compound  space group  case  functional  remark  volume [Å³ per atom]  observed
ordered ZrCu2Si0.5Ge1.5  Amm2, No. 38  -  DFT-PBEsol  doubtful: it relaxed to a cell whose proportions differ from the given one's by over 8%  14.9  -
ordered Mg0.5Cd0.25Zn0.25Te  Pmm2, No. 25  -  PBEsol+U  -  32.0  -
OPYZn  R-3m, No. 166  -  DFT-PBEsol  -  16.0  -
ordered IrSi0.5Ge1.5  Pm, No. 6  -  DFT-r2SCAN  -  16.7  -
Ta-Pd compound TaPd  P4/nmm, No. 129  biaxially strained by +3% in the (001) plane  DFT-HSE06  -  16.8  -
AlBN2  P3m1  +1% biaxial strain in the (0001) plane  DFT-r2SCAN  -  8.4  -
CoO2Pt delafossite  -  biaxially strained by +1.2% in the (0001) plane  DFT-HSE06  -  10.3  -
ZnO  R3m  +4.5% uniaxial strain along [0001]  PET-OMat-S (machine-learned potential)  -  12.6  unstrained ZnO (P63mc): volume = 11.90 Å³/atom (293 K, diffraction)
FeSi-type ruthenium monosilicide  P213, No. 198  -1.5% [001] uniaxial strain  DFT-PBEsol  -  12.8  -
open-framework Si (Si24)  Cmcm  -  GFN1-xTB (tight binding)  -  23.7  Si (Fd-3m): volume = 20.02 Å³/atom (diffraction)
cobalt carbodiimide (CoCN2)  P63/mmc, No. 194  biaxially strained by -2% in the (0001) plane  optB86b-vdW  -  8.5  -
AgCu8  I4/mmm  +1.6% biaxial strain in the (001) plane  PET-OMAD-S (machine-learned potential)  -  12.0  -
ordered Li0.5Na0.5Al0.5Ga0.5S2  I-4, No. 82  -  optB86b-vdW  -  21.4  -
Ti-Cd compound Ti4Cd3  P6/mmm, No. 191  -  DFT-r2SCAN  doubtful  18.7  -
magnesium zinc oxide (Mg5ZnO6)  P-6m2, No. 187  -  DFT-PBEsol  -  11.1  -
TiAg2  P6/mmm  -  MS2  -  16.6  -